DFT results

| Compound | Symmetry | System | Method | Remark | Theoretical electronic band gap [eV] | measured |
|---|---|---|---|---|---|---|
| Be2CuGaSe4 (beryllium copper gallium selenide) | I-42m | - | M06-2X | - | 5.4 | - |
| CsC (cesium carbide) | Immm | - | LDA | - | 2.8 | - |
| ordered SnS0.5Se0.5 | Pmn21 | - | DSH | - | 1.0 | - |
| BeO | P63/m | at 1.5 GPa | HSE06 | - | 8.3 | BeO (wurtzite, P63mc) at ambient pressure: band gap 10.6 eV |
| As2Te5 | Fdd2 | - | PBEsol | - | 0.2 | - |
| MgZrN2 (magnesium zirconium nitride) | R-3m | at 10 GPa | sX-LDA | - | 1.7 | - |
| Na2MoF5 (sodium molybdenum fluoride) | P4/mmm | - | HSE06 | not the ground state | 2.5 | - |
| AgAsS | Pnma | - | PBEsol | - | 0.0 | - |
| Cs2MgC2O6 | R-3m | - | revM11 | - | 9.3 | - |
| ordered Hg0.5Cd0.5C2N2S2 | I-4 | +3% uniaxial strain along [100], other dimensions held | SCAN0 | - | 4.4 | unstrained Hg0.5Cd0.5C2N2S2 (I-4): band gap 3.27 eV |
| Al2SeSi | I-42d | - | rMGGAC | - | 1.8 | - |
| O4SiZn2-II | - | - | PBEsol | - | 2.7 | O4SiZn2 (willemite, R-3): band gap 5.4 eV |
| ordered Ga0.5Al0.5N | R3m | +1.2% biaxial strain in the (0001) plane | HSE06 | - | 3.8 | - |
| Br2GaI | P-1 | at 4 GPa | r2SCAN+rVV10 | - | 2.6 | - |
| Sc3As2S | Immm | -3% biaxial strain in the (100) plane, other dimensions held | vdW-DF-cx | - | 0.0 | - |
| CGe4Sn | I-4m2 | -0.75% biaxial strain in the (001) plane | MS2 | - | 0.0 | - |
| ordered In0.25Al0.75P0.25Sb0.75 | R3m | -1% uniaxial strain along [11-20] | DD-r2SCANH+SOC | - | 0.9 | - |
| CsTlBa2Br6 (cesium thallium barium bromide) | R3 | - | SOGGA11-X | - | 6.7 | - |
| BGaP4Y2 | Pm | on the lattice of GaIn2BP4 | r2SCAN | - | 0.3 | - |
| Cu2HgPbS4 (copper mercury lead sulfide) | I-42m | at 2 GPa | WC | - | 0.0 | - |
| In2SSi | I-42d | - | LDA | - | 0.3 | - |
| intermetallic Ta2V3Cr | R-3m | on the lattice of Zr2V3Cr | r2SCAN | - | 0.0 | - |
| PdCuSb2 (palladium copper antimonide) | P-3m1 | - | PBEsol | - | 0.0 | - |
| chalcopyrite AgAlSe2 | - | -1% uniaxial strain along [001] | HSE06 | - | 2.3 | unstrained AgAlSe2 (I-42d): band gap 2.55 eV |
| intermetallic CaLaRhNi | Amm2 | - | sX-LDA | - | 0.0 | - |
| ordered La3Zn1.5Cd0.5 | Amm2 | - | r2SCAN+SOC | - | 0.0 | - |
| ilmenite-type NaNbO3 | R-3 | +2% biaxial strain in the (0001) plane | PBE0 | - | 6.3 | unstrained NaNbO3 (Pbcm): band gap 3.4 eV (photoconductivity) |
| intermetallic LiTiPdIn | F-43m | - | PBE0 | - | 1.4 | - |
| intermetallic Ba2AuBi | Fm-3m | - | evGW0@r2SCAN | - | 0.9 | - |
| intermetallic Li7Zn | Fm-3m | - | HSE06 | - | 0.0 | - |
| ordered Sn0.5Si0.5STe | P21 | - | r2SCAN+D3(BJ) | - | 1.6 | - |
| ordered RbVBr1.5Cl1.5 | Pm | - | HSE03 | not the ground state | 3.0 | - |